Computed values

| Compound | Space group | Case | Functional | Remark | Net moment [μB/atom] | observed |
|---|---|---|---|---|---|---|
| Ru2CoPt4Cu | #123 | -0.5% biaxial strain parallel to (001) | r2SCAN | - | 0.8 | - |
| GdZnSi | #187 | - | PBEsol+SOC | - | 2.4 | - |
| MgVO3 | #63 | - | LDA+U | - | 0.2 | - |
| Os4FeGa5 | #123 | - | r2SCAN+SOC | - | 0.2 | - |
| FePd4Au | Pmmm | spins parallel | HISS | - | 0.7 | - |
| HfFeBC | #129 | (001) plane strained biaxially by +4.5%, remaining dimensions unchanged | r2SCAN+SOC | not the ground state | 0.3 | - |
| SrAg2CuF8 | #82 | - | HSE06 | - | 0.1 | - |
| NiTiO3 | #155 | -4.5% biaxial strain parallel to (0001) | PBEsol | not the ground state | 0.4 | unstrained NiTiO3 (R-3): saturation moment per atom 0.446 μB (in a saturating field, 1.5 K, pulsed-field magnetisation) |
| YCuF6 | #166 | - | r2SCAN | - | 0.2 | - |
| Nb2MoIr3Co6 | #47 | +2.4% biaxial strain parallel to (001) | r2SCAN | - | 0.4 | - |
| GdY3Cu2O8 | #38 | under uniaxial strain of +2% in the [010] direction, other dimensions fixed | PBEsol | - | 0.5 | - |
| Gd2BiO2 | #139 | - | PBEsol+U | - | 2.8 | - |